manganese titanate (MnTiO3) (R3c) was studied in r2SCAN+U, where its volume equals 10.8 Å³ per atom. Experimentally, MnTiO3 (R-3) has a volume of 10.89 Å³/atom (diffraction).